DFT results

Crystal, Symmetry, Case, experimental value, Functional, Remark, Result
GeIn2S2Te2, I-4m2, -, -, PBEsol, -, density of states within about 0.2 eV of the Fermi level 0.310 states/eV per atom
LaLuF6, P2/m, same cell size and shape as YLuF6, -, SevenNet-l3i5 (machine-learned potential), -, lowest optical phonon at the zone centre (negative if imaginary) -150.4 cm⁻¹
Sr2Pd5Cd5, P-6m2, -, -, PBEsol, -, volume 21 Å³/atom
LiZn2, P6/mmm, -, -, PET-OMat-S (machine-learned potential), without LO-TO splitting, highest zone-center phonon 276 cm-1
Li4BaN2, I4_1/amd, "+1% (110) biaxial strain, out-of-plane dimension fixed", -, PBEsol, -, mean distance to the nearest neighbour 2.108 Å; shortest distance from Li to its first shell of neighbours 1.931 Å; longest distance from Li to its first shell of neighbours 2.270 Å
trigonal Te, P3_221, -, -, PET-OMat-S+D3(BJ) (machine-learned potential), -, lowest optical phonon at the zone centre (negative if imaginary) 81.25 cm⁻¹
In4PN3, P-43m, -, -, GFN1-xTB (tight binding), -, volume 20 Å³/atom
HgIn2Se4, Aem2, -, HgIn2Se4 (I-4): volume 28.00 Å³/atom (diffraction), MACE-MPA-0 (machine-learned potential), -, volume 31 Å³/atom
Rb3Fe2CoF9, P4/mmm, -, -, PBE+U, -, largest spin moment on one atom 3.790 μB
Ag2Ga2SeS3, P1, "P1-ordered, unlike-pair fraction 50%", -, LAK, -, density of states within about 0.4 eV of the Fermi level 0.135 states/eV per atom
W4S3Se4Te, P3m1, at 1 GPa, -, r²SCAN+D3(BJ), -, lattice constant a 3.264 Å; lattice constant c 25.58 Å; density 8.971 g/cm³; mean distance to the nearest neighbour 2.494 Å; shortest distance from Se to its first shell of neighbours 2.515 Å; longest distance from Se to its first shell of neighbours 2.529 Å
ZnS, P6_3mc, +1.5% isotropic strain within the (0001) plane, "unstrained ZnS (sphalerite, F-43m): band gap 3.6 eV (at Γ)", PBEsol, -, calculated smallest direct gap 1.931 eV
GeSnO3, Pm-3m, -, -, HSE06, -, calculated band gap 3.0 eV
Sc2InGaO6, P-3m1, -, -, SevenNet-0 (machine-learned potential), -, bulk modulus 162 GPa
rock salt TiN, -, -, bulk modulus 318 GPa (rock-salt), MACE-MPA-0 (machine-learned potential), -, bulk modulus 242 GPa
rutile HfO2, -, -0.8% isotropic strain within the (001) plane, "unstrained HfO2 (monoclinic, P21/c): smallest direct gap 5.61 eV (powder, 300 K, diffuse reflectance)", rSCAN, -, calculated smallest direct gap 4.591 eV